C4H4O2N2 (P-1): calculated and measured properties

Volume. Calculations give 8.9 Å³/atom with r2SCAN+rVV10. Measurements give 9.57 Å³/atom (300 K, diffraction).